DFT results

Ta2S5 (Pmmn) | r2SCAN | hole effective mass mh* harmonically averaged over directions 1.403 m0
ZrSnTe4, free-standing 2D crystal, +1.6% uniaxial strain along a shortest lattice vector | PBE | density of electronic states g(E) within roughly 0.2 eV on either side of the Fermi level 0.315 states/eV per atom | E_strain 1.516 meV per atom | in-plane uniaxial stress (+ tensile, − compressive) 0.648 N/m
BaPbSn2O6 (Cm) | PBEsol (remark: doubtful: it relaxed to a cell whose proportions differ from the given one's by over 8%) | hole effective mass mh* harmonically averaged over directions 1.357 m0
Sb2STe2 (R3m) | PBE+D3(BJ) | calculated minimum vertical band gap 0.443 eV
Al2NP (R3m) | MACE-MPA-0 (machine-learned potential) | formation energy per atom -0.78 eV atom⁻¹
h-BN (P63/mmc), +0.75% uniaxial strain along [0001] | rev-vdW-DF2 | calculated VBM–CBM gap 3.53 eV; vs observed: unstrained BN (h-BN, P63/mmc): band gap = 5.9 eV (approximate)
LuAsSe2Te2 (P-6m2) | PBE+D3(BJ) | V/N 26.0 Å³/atom
VReIrPt (Pmm2), -3% biaxial strain in the (001) plane | PET-MAD-S 1.6 (machine-learned potential) | V/N 13.6 Å³/atom
In3GaSe4 (Cmmm) | r2SCAN | V/N 24.4 Å³/atom
KLaHf2O6 (I-42m) | PBEsol | hole effective mass mh* harmonically averaged over directions 1.237 m0
Fe2CoPd (P4/mmm) | EAM (force field) | lowest q = 0 optical phonon frequency ν_opt (minus sign if imaginary) 150.5 cm^-1
Ba2SnTiO6 (Fm-3m) | r2SCAN+rVV10 | calculated VBM–CBM gap 3.45 eV
WMoN2 (Pmm2), -0.75% uniaxial strain along [010] | r2SCAN | density of electronic states g(E) within roughly 0.2 eV on either side of the Fermi level 0.513 states/eV per atom | avg. Fermi velocity vF 5.426 10⁵ m/s | E_strain 1.095 meV per atom | longitudinal stress in uniaxial tension (+) or compression (−) -4.530 GPa
RuAgO3 (Fd-3m), +1.5% uniaxial strain along [111] | LDA | cell parameter a 9.909 Å | mass density 7.018 g cm⁻³ | nearest-neighbor distance averaged over all atoms 2.012 Å | maximum first-shell Ru–neighbour separation r_max 1.916 Å | average transverse strain -0.423 %
Pt7Ge2Si2 (P3m1) | LDA | density of electronic states g(E) within roughly 0.4 eV on either side of the Fermi level 0.259 states/eV per atom
WPN3 (Amm2) | MACE-MPA-0 (machine-learned potential) | V/N 13.6 Å³/atom
TiCu (P4/nmm), -4.5% biaxial strain in the (001) plane, other dimensions held | LDA (remark: without LO-TO splitting) | highest optical phonon frequency at Γ 355 cm^-1
carbon, free-standing 2D crystal, -0.5% uniaxial strain in its plane, at right angles to a shortest lattice vector | MACE-MPA-0 (machine-learned potential) (remark: without LO-TO splitting) | highest optical phonon frequency at Γ 1238 cm^-1
Pb4SSe2Te (C2/m), +2% uniaxial strain along [010] | PBEsol | V/N 29.1 Å³/atom
ScTe (Fm-3m) | PBE (remark: without LO-TO splitting) | highest optical phonon frequency at Γ 194 cm^-1
NaCl-type barium sulfide, +0.5% biaxial strain in the (001) plane | PBEsol | hole effective mass mh* harmonically averaged over directions 0.521 m0 | E_strain 0.526 meV per atom | half-trace of the in-plane stress tensor (compression negative) 0.561 GPa
CrPbO4 (Cmmm), +1% biaxial strain in the (001) plane | PBEsol | density of electronic states g(E) within roughly 0.2 eV on either side of the Fermi level 0.387 states/eV per atom | degree of spin polarisation around EF 95.20 % | largest single-site spin moment (m_max) 1.995 μB | E_strain 1.420 meV per atom | half-trace of the in-plane stress tensor (compression negative) 2.418 GPa
3R-molybdenum ditelluride | LDA | V/N 23.9 Å³/atom; vs observed: MoTe2 (P63/mmc): volume = 24.96 Å³/atom (diffraction)
YGaAl2O6 (R32) | SevenNet-l3i5 (machine-learned potential) | V/N 10.6 Å³/atom
NaCl-type zirconium monosulfide | r2SCAN | V/N 17.8 Å³/atom; vs observed: ZrS (P4/nmm): volume = 19.88 Å³/atom (diffraction)
GaScN2 (P-6m2) | PBEsol | formation energy per atom -1.08 eV atom⁻¹
MgZnPI, sheet, +3% uniaxial strain in its plane, at right angles to a shortest lattice vector | MACE-MPA-0+D3(BJ) (machine-learned potential) | E_strain 3.623 meV per atom | in-plane uniaxial stress (+ tensile, − compressive) 1.154 N/m
YScInN3 (C2/m), C2/m order with 57% unlike pairs | PET-OMAD-S (machine-learned potential) | V/N 12.7 Å³/atom
Na4TeO5 (P-1), +1.2% biaxial strain in the (001) plane | PBEsol | cell parameter a 5.774 Å | cell length b 5.807 Å | c-axis length 8.507 Å | mass density 3.955 g cm⁻³ | nearest-neighbor distance averaged over all atoms 2.103 Å | minimum distance from O to its nearest neighbors 1.913 Å; vs observed: Na4TeO5 (P-1): a = 5.563, b = 5.714, c = 8.462 Å (on the paper's own axes)
Sn2Ge2Se3Te (Pm) | rev-vdW-DF2 | hole effective mass mh* harmonically averaged over directions 0.242 m0 | arithmetic mean of the Voigt and Reuss shear moduli 15.74 GPa | Hill-averaged Young's modulus 39.37 GPa | Hill-averaged Poisson ratio 0.251
Ag3Cl2Br (I4/mmm) | PBEsol | Debye temperature ΘD from the average sound velocity 146.0 K
BiSbS3 (R3m) | r2SCAN+D3(BJ) | V/N 25.1 Å³/atom